Calculated properties

With LDA, we obtain for a 2D sheet of GaTe a formation energy of -0.26 eV/atom. Calculations on PbHgSeTe [P3m1, no. 156] with PBE+D3(BJ) yield a formation energy of -0.20 eV/atom. With PBE, we obtain for NaLiTaNbO6 [R3, no. 146] a formation energy of -2.62 eV/atom. With LDA, we obtain for Hf4NbN5 [I4/mmm] a formation energy of -2.04 eV/atom. With r2SCAN, we obtain for Au4GaAl7 [R3m, no. 160] (remark: doubtful: it includes the strain energy of another functional's geometry) a formation energy of -0.46 eV/atom. With WC, we obtain for HfZr2SiO8 [Cm, no. 8] a formation energy of -3.27 eV/atom. With PBE, we obtain for WMoO6 [P4/mmm] a formation energy of -1.98 eV/atom. With SevenNet-0+D3(BJ) (machine-learned potential), we obtain for LiAlO2 [P41212] a formation energy of -2.82 eV/atom. In experiments on it, the formation enthalpy is -1190 kJ/mol (298 K, Kubaschewski's thermochemical tables). Calculations on GeSSe [P21/m] with PBE+D3(BJ) yield a formation energy of -0.24 eV/atom. With SCAN, we obtain for IrV2NbO8 [C2/m] (remark: doubtful: it includes the strain energy of another functional's geometry) a formation energy of -2.35 eV/atom. With PBE+D3(BJ), we obtain for NbSnTe4 [P3m1, no. 156] a formation energy of -0.19 eV/atom. With MACE-MPA-0 (machine-learned potential), we obtain for Pb2SnS4 [Ama2] a formation energy of -0.45 eV/atom. Calculations on BaGaGeH [P3m1] with r2SCAN yield a formation energy of -0.59 eV/atom. With PBEsol, we obtain for Cd2ZnF6 [P-3m1, no. 164] a formation energy of -2.16 eV/atom. Calculations on AlGaP2 [F-43m] with r2SCAN (remark: doubtful: it includes the strain energy of another functional's geometry) yield a formation energy of -0.63 eV/atom. Calculations on perovskite GdCrO3 with PBE+U yield a formation energy of -3.16 eV/atom. With PBEsol, we obtain for HfSiC2 [P3m1, no. 156] a formation energy of -0.03 eV/atom. With rev-vdW-DF2, we obtain for GaAlBAs3 [Cm, no. 8] a formation energy of -0.04 eV/atom. Calculations on PbMgSSe [P3m1] with PBE yield a formation energy of -0.81 eV/atom. Calculations on SrCa [Pmma] with r2SCAN yield a formation energy of 0.02 eV/atom. Calculations on CuIn2 [Immm, no. 71] with LDA (remark: doubtful: it relaxed to a cell whose proportions differ from the given one's by over 8%) yield a formation energy of 0.22 eV/atom. Calculations on Li2La2Si3O10 [I4/mmm] with r2SCAN yield a formation energy of -2.96 eV/atom. Calculations on Zr2SeTe3 [Pm, no. 6] with r2SCAN+D3(BJ) yield a formation energy of -1.18 eV/atom. With PBEsol, we obtain for Sn2TiNbO6 [P4/mmm, no. 123] a formation energy of -2.19 eV/atom.